crystal; symmetry; system; method; remark; volume [Å³ per atom]; experiment
wurtzite aluminum nitride; P63mc, No. 186; -; r²SCAN; -; 10.4; volume = 10.43 Å³/atom (diffraction)
wurtzite-stannite CdCu2SiS4; -; uniaxial strain ∥ [010]: +0.75%; SevenNet-0 (machine-learned potential); -; 19.6; unstrained CdCu2SiS4 (Pmn21): volume = 19.24 Å³/atom (diffraction)
PbSe (lead selenide); R-3m, No. 166; -; BEEF-vdW; doubtful: it relaxed to a cell whose proportions differ from the given one's by over 8%; 36.7; PbSe (Fm-3m): volume = 28.71 Å³/atom (diffraction)
27R-SiC; R3m; +0.8% biaxial strain in the (0001) plane; EDIP (force field); -; 10.5; unstrained SiC (27-layer polytype, R3m): volume = 10.34 Å³/atom (diffraction)
Sc2Sn; P63/mmc; -; r²SCAN; -; 22.5; -
V2TiZrSi2; P4mm, No. 99; -; revTPSS; -; 15.2; -
Sn4Co2Mn; R-3m, No. 166; -; PBEsol; -; 16.6; -
CuLaBaO4; I4mm, No. 107; -; PBEsol; -; 13.7; -
α-N; Pa-3; at 1.5 GPa; rev-vdW-DF2; -; 17.1; -
SnAgAuBaGe; C2, No. 5; -; r²SCAN; -; 24.8; -
PbS2 (lead(IV) sulfide); P63mc, No. 186; -; rev-vdW-DF2; -; 23.7; -
CuAg4; I4/mmm, No. 139; -; r²SCAN+SOC; -; 16.1; -
Zn2CuPd; Pmmn, No. 59; -; r²SCAN+SOC; -; 13.3; -
SnPb3STe3; R3m, No. 160; uniaxial strain ∥ [0001]: +1%; PBEsol; -; 30.8; -
FeMnLaSi2; I-4m2, No. 119; -; PBEsol; -; 16.2; -
ZnFeY2C; P4/mmm, No. 123; uniaxial strain ∥ [110]: +2.4%; r²SCAN; -; 18.0; -
LaScSi2; Amm2, No. 38; -; HSE06; -; 22.1; -
AlSrNaH6; F-43m, No. 216; -; PET-OMAD-S+D3(BJ) (machine-learned potential); -; 10.3; -
ScVO4 (scandium vanadate); P2/c, No. 13; -; PBEsol; -; 10.1; ScVO4 (I41/amd): volume = 11.72 Å³/atom (diffraction)
SnCuHf; P63mc, No. 186; -; PET-OMat-S (machine-learned potential); -; 18.7; -
Cd2Hg3SSeTe3; Cm; -; HISS; -; 31.3; -
wurtzite zinc sulfide; P63mc, No. 186; -; r²SCAN; -; 19.5; volume = 19.81 Å³/atom (diffraction)
Cs3SeO4H; P-43m, No. 215; -; MACE-MPA-0 (machine-learned potential); -; 26.0; -
Ca3BN3; P4/mmm; -; r²SCAN0; -; 14.5; volume = 14.78 Å³/atom (diffraction)